First-principles data

Calculations on BiS2 [C2/c] with PET-OMat-S (machine-learned potential) yield a mean atomic volume of 25.8 Å³/atom. Calculations on ordered Cd0.5Hg0.5MnTe2 [#156] with DFT-LDA (remark: not the ground state) yield a mean atomic volume of 31.8 Å³/atom. Calculations on Zn6S5Te [#156] with PET-OMat-S (machine-learned potential) yield a mean atomic volume of 21.6 Å³/atom. Calculations on Ga2AlNP2 [#44] (-1% biaxial strain in the (001) plane) with r2SCAN meta-GGA yield a mean atomic volume of 16.5 Å³/atom. With rVV10, we obtain for Zr2SnSe3Te3 [#156] a mean atomic volume of 29.6 Å³/atom. Calculations on InPS4 [#82] with TM yield a mean atomic volume of 23.6 Å³/atom. As measured, it has a volume of 23.87 Å³/atom (diffraction). With PET-OMat-S+D3(BJ) (machine-learned potential), we obtain for InGaS2 [R3m] (-0.5% uniaxial strain along [0001]) a mean atomic volume of 23.6 Å³/atom. With BEEF-vdW, we obtain for ScAgS2 [#164] a mean atomic volume of 19.9 Å³/atom. With MACE-MPA-0 (machine-learned potential), we obtain for AuAg2In [#139] a mean atomic volume of 19.0 Å³/atom. Calculations on RuGe2 [#12] (+0.5% uniaxial strain along [100]) with r2SCAN meta-GGA yield a mean atomic volume of 15.6 Å³/atom. Calculations on MgSn2Se2Te [P3m1] with BEEF-vdW yield a mean atomic volume of 28.7 Å³/atom. Calculations on CaCd2Al2Se6 [P1] with DFT (PBEsol) yield a mean atomic volume of 28.1 Å³/atom.